Calculations on O₈Si₃Sn in Imm2 with rigid-ion Morse (force field) yield a cell volume per atom of 9.3 Å³/atom.
Calculations on Cs2LiSbI6 in Fm-3m (-0.75% biaxial strain in the (001) plane) with DFT-PBEsol yield a cell volume per atom of 40.5 Å³/atom.
Calculations on ZrO2 in P42/nmc (+1.5% biaxial strain in the (001) plane) with DFT-HSE06 yield a computed bandgap energy of 5.38 eV. Experimentally, unstrained ZrO2 (tetragonal, P42/nmc) has a band gap of 5.8 eV.
With DFT-PBEsol, we obtain for hexagonal GaInO₃ (+0.5% uniaxial strain along [0001]) a cell volume per atom of 11.6 Å³/atom. As measured, unstrained GaInO3 (P63/mmc) has a volume of 11.42 Å³/atom (diffraction).
Calculations on C₂GaV in P3m1 (+1.2% biaxial strain in the (0001) plane) with PET-MAD-S 1.6 (machine-learned potential) yield a cell volume per atom of 12.1 Å³/atom.
Calculations on BaCaHf₂O₆ in I4mm with DFT-PBE yield an electron effective mass of 0.59 m0.
With DFT-r2SCAN, we obtain for Ni in Fm-3m a density of states within about 0.2 eV of the Fermi energy of 1.250 states/eV per atom, an average v_F of 3.517 10⁵ m/s, a spin polarisation in the vicinity of the Fermi level of -77.08 %, a Hill-averaged shear modulus G_H of 109.1 GPa, an E_VRH of 280.6 GPa and a second-order elastic constant C11 of 312.0 GPa. When it is measured, the shear modulus is 76 GPa (fcc), the Young's modulus is 207 GPa (fcc, average) and the C11 is 246.5 GPa (fcc).
Calculations on AgW₃ in P2/m (+2% biaxial strain in the (010) plane) with AM05 yield a cell volume per atom of 16.3 Å³/atom.
Calculations on LaLiO₆Ru₂ in P4/mmm with DFT (LDA) (remark: doubtful) yield a net magnetic moment μ of 0.00 Bohr magnetons per atom.
With DFT-r2SCAN, we obtain for InN₄Sc₂Y in R3m (-3.6% biaxial strain in the (0001) plane, other dimensions held) a computed bandgap energy of 0.88 eV.
Calculations on Mo₂TaW in P2/m (-1% biaxial strain in the (001) plane) with SevenNet-l3i5 (machine-learned potential) yield a cell volume per atom of 16.3 Å³/atom.
With WC+SOC, we obtain for iron in Fm3̄m (remark: doubtful) a density of states within about 0.2 eV of the Fermi energy of 1.599 states/eV per atom and an average v_F of 3.762 10⁵ m/s.
With DFT-PBEsol, we obtain for AlHfN₃Ti₃ in P6̄m2 (-1% uniaxial strain along [11-20]) a mean transverse normal strain of 0.223 %.
With DFT-PBEsol, we obtain for zirconium nitride in P6₃/mmc (+1% uniaxial strain along [0001], other dimensions held) a density of states within about 0.2 eV of the Fermi energy of 0.395 states/eV per atom, an average v_F of 4.543 10⁵ m/s, a strain energy per atom of 2.200 meV atom⁻¹ and an axial stress under uniaxial loading (tensile positive) of 5.614 GPa.
With MACE-MPA-0 (machine-learned potential), we obtain for 4H-silicon carbide (-0.5% biaxial strain in the (10-10) plane) a cell volume per atom of 10.5 Å³/atom. As measured, unstrained SiC (R3m) has a volume of 10.33 Å³/atom (diffraction).
Calculations on NbS₃SeTa in P3m1 with DFT (LDA) yield a density of states within about 0.2 eV of the Fermi energy of 0.864 states/eV per atom.
Calculations on Al₂C₂Nb₃Ti in P3̄m1 with DFT-PBEsol yield a computed bandgap energy of 0.00 eV.
With DFT-PBE, we obtain for β-cobalt aluminide a cell volume per atom of 11.7 Å³/atom.
With DFT-PBEsol, we obtain for CsCl-type HgLi in Pm3̄m (+1.5% uniaxial strain along [110], other dimensions held) a lowest optical-branch frequency at the BZ center (negative for an imaginary mode) of 264.6 cm-1.
With r2SCAN+D3(BJ), we obtain for RbBSe3 in P21/c (+1.6% biaxial strain in the (100) plane) an electron effective mass of 1.04 m0.
Calculations on MoS₄W in P6̄m2 (+0.5% biaxial strain in the (0001) plane) with r2SCAN+rVV10 yield a cell volume per atom of 18.2 Å³/atom.
With DFT-PBEsol, we obtain for an isolated sheet of Ga₂SSe (-2% biaxial strain in its plane) (remark: doubtful) an electron affinity (EA) of 3.81 eV.
Calculations on CoRu₂ in P6₃/mmc with DFT-PBEsol yield a cell volume per atom of 12.4 Å³/atom.
With GFN1-xTB (tight binding), we obtain for C₈Si₇Sn in Pm (+6.75% shear strain between [010] and [001]) an electron effective mass of 0.58 m0.